Simulation summary

Measurements on the (111) surface of Ag (Fm-3m) find a work function of 4.72 eV (fcc, (111) face, photoelectric measurement). When face-centered cubic Ag (1 1 1) (16.8 Å thick film) is calculated with LDA, the work function is 4.90 eV. We ran GGA-PBE on a film with its surfaces parallel to the (11-20) planes of TaN (approximately 10 Å thick, with V on the outermost Ta sites) and found that its work function is 4.05 eV. We ran GGA-PBE on AgAu (1 0 1) in P4/mmm (14.1 Å thick film) and found that its work function is 4.88 eV. When the (10-10) surface of Zr2NbC2N in P-3m1 (11.2 Å film) is calculated with r2SCAN+SOC, the work function is 3.67 eV. When a film with its surfaces parallel to the (110) planes of CuAl (thickness: approx. 10 Å) is calculated with PBE+D3, the work function is 4.49 eV. We ran PBE+D3 on B2 AuMg (1 1 0) in Pm-3m (18.4 Å thick film) and found that its work function is 4.16 eV. We ran GGA-PBE on W5Mo2 (0 0 1) in C2/m (10.5 Å thick film) and found that its work function is 3.93 eV. In experiments on the (111) surface of Rh (Fm-3m), the work function is 5.46 eV (single crystal, (111) face, recommended value from a review of measurements). We ran GGA-PBEsol on the (111) surface of Rh in Fm-3m (8.8 Å film) and found that its work function is 5.29 eV. When an isolated sheet of HfVS4 in P2/m (1-layer) is calculated with PBE+D3(BJ), the work function is 5.84 eV. We ran GGA-PBE on CdCuGe (0 1 0) in Ima2 (6.3 Å thick film) and found that its work function is 4.16 eV. We ran GGA-PBEsol on HfZrN2 (1 1 0) in P4/mmm (6.8 Å thick film) and found that its work function is 2.34 eV. We ran LDA+SOC on a film with its surfaces parallel to the (10-10) planes of BaTaS3 (thickness: approx. 12 Å) and found that its work function is 3.38 eV. When CoPtSi2 (0 0 1) in P21 (14.1 Å thick film) is calculated with GGA-PBEsol, the work function is 5.04 eV. As measured, Sn (A5, I41/amd) has a work function of 4.31 eV (photoelectric). We ran LDA on β-Sn (0 0 1) (8.7 Å thick film) and found that its work function is 4.24 eV. We ran PW91 on TiVSi4 (0 1 0) in Amm2 (3.5 Å thick film) and found that its work function is 4.57 eV. We ran LDA on Mg2Zn (0 0 1) in C2/c (10.0 Å thick film) and found that its work function is 4.03 eV.